DFT results

- PbHg5S2Te4 (space group P3m1), lattice fixed to that of CdHg5S2Te4: HSE06 calculated energy gap 0.30 eV
- In3GaAlN5 (space group R3m), +1.5% equibiaxial strain in (10-10): HSE06 calculated energy gap 1.13 eV
- Ga5P2As3 (space group I-4m2): N12-SX calculated energy gap 2.04 eV [lab value: GaAs0.6P0.4 (alloy, F-43m): band gap = 1.91 eV (300 K)]
- LiBa2NbO6 (space group Fm-3m): r²SCAN calculated energy gap 0.00 eV
- BaCa3Te4 (space group Pm-3m), on the lattice of BaSr3Te4: r2SCANh calculated energy gap 2.68 eV
- KLi2PS4 (space group I-42m), lattice fixed to that of KLi2AsS4: r²SCAN calculated energy gap 2.87 eV
- ZnSiO3 (space group R3c): HSE06 calculated energy gap 5.85 eV
- CrIrTe (space group Cmcm), +2.4% shear strain between [010] and [001]: LDA calculated energy gap 0.00 eV